Simulation summary

Within r2SCAN, Mg₂OsH₆ (magnesium osmium hydride) (space group Fm3̄m) is found to have a formation energy of -0.4 eV/atom. Within r2SCAN+rVV10, Cd2ZnSe3 (space group Imm2) is found to have a formation energy of -0.8 eV/atom. PdAuF₆ (palladium gold fluoride) (space group P2₁/c) was studied in r2SCAN+rVV10, where its formation energy equals -1.3 eV/atom. CoGeTeO₆ (space group P3̄1c) was studied in r2SCAN+U, where its formation energy equals -1.5 eV/atom. La₃SiN₄F (space group Pnma) was studied in r2SCAN, where its formation energy equals -2.1 eV/atom. K4Fe2O5 (space group P21/c) was studied in r2SCAN+U, where its formation energy equals -1.7 eV/atom. Within r2SCAN, ZnBe2S3 (space group Fdd2) is found to have a formation energy of -1.1 eV/atom. Within r2SCAN, K2PbP4O12 (space group I-4) is found to have a formation energy of -2.3 eV/atom. post-perovskite SnCaO₃ was studied in r2SCAN, where its formation energy equals -2.5 eV/atom. Sr2MnWO6 (space group P21/c) was studied in r2SCAN+U, where its formation energy equals -2.8 eV/atom. Within r2SCAN+U, Ba₂NbVO₆ (barium niobium vanadium oxide) (space group I4/mmm) is found to have a formation energy of -3.2 eV/atom. Within r2SCAN, zinc-blende BeO is found to have a formation energy of -3.0 eV/atom. Experimentally, BeO (P63mc) has a formation enthalpy of -609.4 kJ/mol (298 K, Kubaschewski thermochemical tables). Within r2SCAN, MnLaOSe₂ (space group C2/m) is found to have a formation energy of -2.1 eV/atom. HgZn₂Se₃ (mercury zinc selenide) (space group Cc) was studied in r2SCAN+rVV10, where its formation energy equals -0.6 eV/atom. Within r2SCAN, KAl(CO₃)(OH)₂ (space group Cmcm) is found to have a formation energy of -2.0 eV/atom. Within r2SCAN+rVV10, ordered Mg₀.₅Hg₀.₅Te (space group Pmn2₁) is found to have a formation energy of -0.6 eV/atom.